We ran hybrid DFT (HSE06) on BaIn2I6 (R3, No. 146) and found that its calculated lowest direct bandgap is 3.10 eV.
When Mg3BiSb (P3m1, No. 156) is calculated with hybrid DFT (HSE06), the calculated lowest direct bandgap is 0.97 eV, the calculated E_g^SOC is 0.00 eV, the calculated density is 4.98 g/cm^3 and the ΔE vs. competing phases is 8 meV per atom.
When YWB4 (Pbam) is calculated with hybrid DFT (HSE06), the calculated lowest direct bandgap is 0.54 eV, the calculated E_g^SOC is 0.42 eV, the calculated density is 8.33 g/cm^3 and the ΔE vs. competing phases is -55 meV per atom.
Experiment gives AgF (Fm-3m) a smallest direct gap of 4.63 eV (single crystal, direct transition at zone centre), a band gap of 2.8 eV (4.8 K) and a density of 7.076 g/cm³ (293 K). We ran PBE0 on B2 AgF and found that its calculated lowest direct bandgap is 3.05 eV, its calculated E_g^SOC is 1.95 eV, its calculated density is 7.72 g/cm^3 and its ΔE vs. competing phases is 46 meV per atom.
We ran hybrid DFT (HSE06) on Li2Si2O5 (Ccc2, No. 37) and found that its calculated lowest direct bandgap is 7.24 eV.
When BiNbO4 (P-1) is measured, the band gap is 3.36 eV (powder, diffuse reflectance). When BiNbO4 (phase not stated) is measured, the density is 7.297 g/cm³ (from XRD lattice parameters). When BiNbO4 (Pnna) is calculated with hybrid DFT (HSE06), the calculated lowest direct bandgap is 4.53 eV, the calculated density is 7.24 g/cm^3 and the ΔE vs. competing phases is -37 meV per atom.
We ran hybrid DFT (HSE06) on RbTbTe2 (R-3m, No. 166) (remark: 4f levels left out) and found that its calculated lowest direct bandgap is 2.96 eV.
When Hf2ZrN4 (C2/m, No. 12) is calculated with hybrid DFT (HSE06), the calculated lowest direct bandgap is 1.86 eV.
We ran hybrid DFT (HSE06) on wadeite-type Rb2ZrSi3O9 and found that its calculated lowest direct bandgap is 6.90 eV and its calculated E_g^SOC is 6.66 eV.
When BaZnPF (P4/nmm, No. 129) is calculated with hybrid DFT (HSE06), the calculated lowest direct bandgap is 1.22 eV.
When LaInO3 (P6_3cm, No. 185) is calculated with hybrid DFT (HSE06), the calculated lowest direct bandgap is 3.78 eV.
When In0.5Ga0.5N (alloy, wurtzite, P63mc) is measured, the band gap is 1.75 eV (film, 295 K, optical absorption). When ordered In0.5Ga0.5N (P3m1, No. 156) is calculated with hybrid DFT (HSE06), the calculated lowest direct bandgap is 1.45 eV, the calculated density is 6.59 g/cm^3 and the ΔE vs. competing phases is 119 meV per atom.
When La2CoGaO6 (R-3) is calculated with hybrid DFT (HSE06), the calculated lowest direct bandgap is 3.71 eV.
We ran hybrid DFT (HSE06) on La6MoO12 (R-3, No. 148) and found that its calculated lowest direct bandgap is 3.93 eV, its calculated E_g^SOC is 3.89 eV, its calculated density is 6.18 g/cm^3 and its ΔE vs. competing phases is 17 meV per atom.
We ran hybrid DFT (HSE06) on CaNb3O6 (Immm, No. 71) and found that its calculated lowest direct bandgap is 0.50 eV.
When MgZn2P2 (P42/nmc) is calculated with hybrid DFT (HSE06), the calculated lowest direct bandgap is 1.92 eV.
When Ti2SnO6 (P4_2/mnm, No. 136) is calculated with hybrid DFT (HSE06), the calculated lowest direct bandgap is 3.28 eV.
We ran hybrid DFT (HSE06) on aragonite-type NdBO3 (remark: 4f levels left out) and found that its calculated lowest direct bandgap is 6.42 eV.
When Au2Ta4O11 (Cc) is calculated with DFT (r2SCAN), the calculated lowest direct bandgap is 2.04 eV.
We ran r²SCAN+rVV10 on Pb4La2O7 (P-1, No. 2) and found that its calculated lowest direct bandgap is 2.66 eV.
We ran r²SCAN+rVV10 on ReAlGe (P4/nmm, No. 129) and found that its calculated lowest direct bandgap is 1.03 eV.
We ran hybrid DFT (HSE06) on MgTeO4 (P2/c) and found that its calculated lowest direct bandgap is 3.91 eV, its calculated E_g^SOC is 3.80 eV, its calculated density is 5.44 g/cm^3 and its ΔE vs. competing phases is -50 meV per atom.
When Hg2ZnTe3 (Cc, No. 9) is calculated with hybrid DFT (HSE06), the calculated lowest direct bandgap is 0.66 eV.
When LiMn2(PO4)(P2O7) (C2, No. 5) is calculated with hybrid DFT (HSE06), the calculated lowest direct bandgap is 2.81 eV.